Formula & Space group & System & Theory & Remark & Calculated band gap [eV] & expt. \\
\hline
In3Al4P4As3 & R3m, no. 160 & P = 4.5 GPa & HSE & - & 1.19 & - \\
distrontium stannate (Sr2SnO4) & P4_2/ncm, no. 138 & +1.2% (001) biaxial strain & LC-ωPBE & - & 9.95 & unstrained Sr2SnO4 (Cmce): optical gap = 4.6 eV (roughly, at an unstated temperature, by optical absorption) \\
CaFeSb2 & P4/nmm, no. 129 & P = 2 GPa & r²SCAN & - & 0.00 & - \\
PtV2S6 & C2/m, no. 12 & P = 1.5 GPa & HSE06+D3(BJ) & - & 0.00 & - \\
scheelite-type barium tungsten oxide & - & -3.6% axial strain in the [001] direction & evGW0@r2SCAN & - & 7.50 & - \\
Pt3Cu2 & R-3m, no. 166 & P = 20 GPa & HISS & - & 0.00 & - \\
MnGe4Te5 & I4, no. 79 & - & HISS & not the ground state & 0.55 & - \\
Lu2FeO4 & I4/mmm & - & PBEsol+SOC & - & 0.00 & - \\
MgZnSiAl2 & I4mm, no. 107 & +3% axial strain in the [110] direction & HSE & - & 0.00 & - \\
RuAl2 & Fddd, no. 70 & - & HSE12 & - & 0.81 & band gap = 0.3 eV (polycrystal, 95% dense, Arrhenius fit of resistivity above 500 K) \\
In5GaP5As & Pmm2, no. 25 & - & DD-r2SCANH & - & 1.37 & - \\
Gd3AlO & P-4m2, no. 115 & P = 1.5 GPa & HSE12s & - & 0.00 & - \\